Computed values

ordered CdI₀.₅Cl₁.₅ in Cm | rVV10 | cell volume per atom: 28.6 Å³/atom
Rb₅NaS₂Te in P4/mmm | HSE06 hybrid DFT | cell volume per atom: 50.0 Å³/atom
SrCa₂O₃ in Immm | MACE-MPA-0+D3(BJ) (machine-learned potential) | cell volume per atom: 15.8 Å³/atom
GaAl₃N₃As in R3m | LAK | cell volume per atom: 13.4 Å³/atom
AgZn₂AlSeS₃ in Cm | PET-MAD-S 1.6 (machine-learned potential) | cell volume per atom: 21.2 Å³/atom
rock-salt InP in Fm-3m | PET-OMAD-S (machine-learned potential) | cell volume per atom: 20.4 Å³/atom; vs measured: InP (F-43m): volume = 25.03 Å³/atom (diffraction)
Nb₂O₂IBr₃ in P1 | r2SCAN+D3(BJ)-ATM | cell volume per atom: 24.3 Å³/atom
Mo₂Ru in Fd-3m | HSE12s | cell volume per atom: 15.0 Å³/atom
Li₂Nb₂Se₃O in P3m1 | MACE-MPA-0 (machine-learned potential) | cell volume per atom: 16.5 Å³/atom
Ba₅Ga in P4/mmm | rev-vdW-DF2 | cell volume per atom: 52.0 Å³/atom
AlGeTe₂ in R-3m | r2SCAN meta-GGA | cell volume per atom: 25.6 Å³/atom
cubic ZrAl₃ | DFT-LDA | cell volume per atom: 16.5 Å³/atom; vs measured: ZrAl3 (I4/mmm): volume = 17.34 Å³/atom (diffraction)
Cd2Zn3S3Se2 in Imm2 | r2SCAN+D3(BJ)-ATM | cell volume per atom: 22.8 Å³/atom
TiNb₂ in Fd-3m | DFT (PBEsol) | cell volume per atom: 18.2 Å³/atom
Pd₅In₂Cu in I4/mmm | BEEF-vdW | cell volume per atom: 16.6 Å³/atom
La₂Rh₂Ag in P2/m, +2.4% biaxial strain in the (001) plane | HSE06 hybrid DFT | cell volume per atom: 24.5 Å³/atom
ordered AlP₀.₅Sb₀.₅ in P3m1 | SCAN0 | cell volume per atom: 24.3 Å³/atom
Lu2OSeF2 in R-3m, +1% biaxial strain in the (11-20) plane | DFT (PBEsol) | cell volume per atom: 14.7 Å³/atom
hcp Ba, started as Cmcm | PET-OMAD-S (machine-learned potential) | cell volume per atom: 58.3 Å³/atom; vs measured: Ba (Im-3m): volume = 62.50 Å³/atom (5 K, diffraction)
Hg₆SeSTe₄ in C2 | HSE06 hybrid DFT | cell volume per atom: 32.2 Å³/atom
BaMgAlSn₂ in I-4m2 | PET-MAD-S 1.6 (machine-learned potential) | cell volume per atom: 28.3 Å³/atom
IrAl3 in P2/c | PET-OMat-S (machine-learned potential) | cell volume per atom: 14.8 Å³/atom
In₄As₂PSb in I-4, +2% biaxial strain in the (001) plane | DFT (PBEsol) | cell volume per atom: 29.4 Å³/atom
LaGa₂Al₄ in Cmmm | HSE06 hybrid DFT | cell volume per atom: 19.4 Å³/atom
HfTa₃P₂ in I4mm | PET-OMAD-S (machine-learned potential) | cell volume per atom: 16.1 Å³/atom
RbLiZnS₂ in C2/c | OFR2 | cell volume per atom: 21.7 Å³/atom
LiLa₂CuO₂Te₂ in P-4m2 | MACE-MPA-0 (machine-learned potential) | cell volume per atom: 20.9 Å³/atom
ordered Ti₁.₅Hf₀.₅Cu in P4/mmm | r2SCAN meta-GGA | cell volume per atom: 16.1 Å³/atom
Ge₂W in I4/mmm | r2SCAN meta-GGA | cell volume per atom: 15.1 Å³/atom
Cd₂ZnSe₃ in I-4m2, at 1.5 GPa | Stillinger-Weber (force field) | cell volume per atom: 25.3 Å³/atom
ZrPtSi2 in R-3m | r2SCAN meta-GGA | cell volume per atom: 16.4 Å³/atom
MgZrIrIn in F-43m | HSE06 hybrid DFT | cell volume per atom: 17.8 Å³/atom